[r²SCAN] CuLi₂O₂ in Immm, #71: net magnetic moment μ = 0.00 Bohr magnetons per atom [measured: saturation moment per atom = 0.198 μB (single crystal, in a saturating field, 1.45 K, pulsed-field magnetization to 60 T)]
[r²SCAN] In₁₂Pt₇Sr₂ in P6̄, #174: DOS at EF = 0.32 per eV per atom
[r2SCAN+rVV10] Rb₃Sb₃Sn in Cm, #8: mean Bader effective charge QB of Rb = 0.73 e, mean Bader effective charge QB of Sn = -0.06 e, mean Bader effective charge QB of Sb = -0.71 e
[r2SCAN+rVV10] Cd₃Ge₂K₂S₈ in C2, #5: mean atomic volume = 24.8 Å3/atom
[r²SCAN] NiPtSc₂ in Fm3̄m, #225: reflectivity (450 nm) = 28 %, reflectivity (550 nm) = 37 %, reflectivity (633 nm) = 47 %, reflectivity (650 nm) = 49 %
[r2SCAN+rVV10] CaGeS₂ in P2₁/m, #11: formation energy = -1.31 eV atom⁻¹
[r²SCAN] FeGe₃Sc₃ in C2/m, #12: logarithmic derivative of the magnetic moment with respect to volume = 1.12, bulk modulus under hydrostatic loading = 99.3 GPa
[r²SCAN] AlMg₆S₈ in Fm3̄m, #225: colour parameter L* = 38, color coordinate a* = -2, CIELAB b* = -8, chroma (C*ab) = 8
[r²SCAN] F₁₂K₄Mg₃Na in Im3̄m, #229: DOS at EF = 0.54 per eV per atom
[r²SCAN] B₂Eu₂GeO₈ in Pbcn, #60: net magnetic moment μ = 0.92 Bohr magnetons per atom
[r2SCAN shifted to the HSE06 gap] Ba₂HIO₆ in Cm, #8: E_onset (direct absorption, α = 1/μm) = 4.89 eV, calculated onset energy in excess of the band gap Eg = 0.65 eV, E_onset (direct absorption, α = 10/μm) = 5.53 eV, direct optical absorption coefficient α at λ = 589 nm = 0.00 per μm, ideal solar conversion efficiency of a 0.5 micron thick PV cell without phonon-assisted absorption = 0.0 %
[r²SCAN] Ag₂CaSrZn₂ in P3̄m1, #164: Vzz at the Zn nucleus = 6.00 ×10²¹ V/m², quadrupole asymmetry parameter for zinc = 0.00, Zn quadrupolar coupling magnitude = 17.7 MHz, frequency of the uppermost Zn NQR line = 5.31 MHz
[r²SCAN] GePt₃ in C2/m, #12: average interband dielectric loss factor ε″ over the 800–2500 nm band = 36
[r²SCAN] CaO₆PtSr₂ in P2₁/c, #14: bulk elastic modulus = 123 GPa
[r2SCAN+U] IrNiO₆Sr₂ in P1, #1: ratio of bulk to shear moduli (K/G) = 3.68, P-wave velocity VP = 5.37 km/s, transverse acoustic velocity = 2.40 km/s, mean sound speed = 2.71 km/s, θD = 351 K, minimum lattice thermal conductivity = 1.1 W/(m·K)
[r²SCAN] Au₃Cu₅Pd₃ in Cm, #8: total DOS at the Fermi energy calculated with SOC = 0.29 per eV per atom